Within PBE, NaNbO$_{3}$ [Amm2, no. 38] (under uniaxial strain of -3% in the [010] direction, other dimensions fixed) (remark: doubtful) is found to have a hole mass (harmonic mean over directions) of 1.583 m_e. Within HSE06, NbO$_{8}$Sc$_{2}$Ta [P2, no. 3] is found to have a calculated smallest direct gap of 5.328 eV. MgO$_{6}$Zn$_{5}$ [P3m1, no. 156] (-1% axial strain in the [1$\bar{1}$00] direction) was studied in PBEsol, where its volume equals 11.8 Å³ per atom. Within LDA, MoReTe4 [R3m] is found to have a density of states within about 0.2 eV of the Fermi level of 0.660 states/eV per atom. Within PET-OMat-S (machine-learned potential), GeSi$_{3}$ [P3m1, no. 156] ((10$\bar{1}$0) plane strained biaxially by +1%) is found to have a lowest optical phonon at the zone centre (negative if imaginary) of 93.73 cm⁻¹. A two-dimensional structure of Al$_{2}$GaIn$_{3}$Se$_{6}$ was studied in PBE (remark: doubtful), where its electron affinity equals 4.50 eV. Within PBEsol, FeLaO$_{3}$ [R$\bar{3}$c, no. 167] (at 4 GPa) is found to have a volume of 10.9 Å³ per atom. Measurements on FeLaO3 (Pnma) at ambient pressure find a volume of 12.14 Å³/atom (275 K, diffraction). CoRu$_{2}$Si$_{6}$ [P$\bar{3}$m1, no. 164] was studied in PBEsol, where its volume equals 14.0 Å³ per atom. Within LDA, w-BN [P63mc] (+3% biaxial strain in the (0001) plane) is found to have an energy relative to the unstrained cell of 33.83 meV/atom and a mean in-plane stress, positive in tension of 29.44 GPa. Ag$_{2}$AlLi [P4/mmm, no. 123] ((001) plane strained biaxially by +0.5%) was studied in PBE, where its lowest optical phonon at the zone centre (negative if imaginary) equals 81.21 cm⁻¹. A 2D sheet of CdTeMoO<sub>6</sub> (+3% uniaxial strain in its plane, at right angles to a shortest lattice vector) was studied in PBE0@PBE, where its calculated smallest direct gap equals 5.532 eV. Within PBEsol, D019 YAl3 [P63/mmc] (-2.4% biaxial strain in the (0001) plane) (remark: doubtful) is found to have an energy relative to the unstrained cell of 11.12 meV/atom.